Computed values

Compound, Space group, Case, Theory, Result, experiment
Sc4SbS2, Cmcm, -3% biaxial strain in the (001) plane, DFT (r2SCAN), unit cell dimension a 3.697 angstrom; lattice constant b 11.77 angstrom; cell length c 12.73 angstrom; theoretical density 4.388 g/cm3; mean nearest-neighbor separation 2.558 angstrom; distance from antimony to the closest atom in its first coordination shell 2.856 angstrom, -
hexagonal ditungsten trinitride, -, -, r2SCAN+D3(BJ), unit cell dimension a 2.888 angstrom; cell length c 15.38 angstrom; theoretical density 12.24 g/cm3; mean nearest-neighbor separation 2.045 angstrom; distance from tungsten to the closest atom in its first coordination shell 2.002 angstrom; distance from tungsten to the furthest atom in its first coordination sphere 2.215 angstrom, "a = 2.89, c = 15.286 Å"
Ba2FeCuO4, C2/m, pressure: 4.5 GPa, DFT (r2SCAN), unit cell dimension a 15.85 angstrom; lattice constant b 3.771 angstrom; cell length c 8.738 angstrom; theoretical density 5.825 g/cm3; mean nearest-neighbor separation 2.005 angstrom; average distance from the Ba site to its 7 nearest neighbors 2.768 angstrom, -
MnCo2Ga3, P4/mmm, pressure: 8 GPa, DFT (PBEsol), unit cell dimension a 2.747 angstrom; cell length c 9.066 angstrom; theoretical density 9.271 g/cm3; mean nearest-neighbor separation 2.444 angstrom; distance from gallium to the closest atom in its first coordination shell 2.425 angstrom; distance from gallium to the furthest atom in its first coordination sphere 2.915 angstrom, -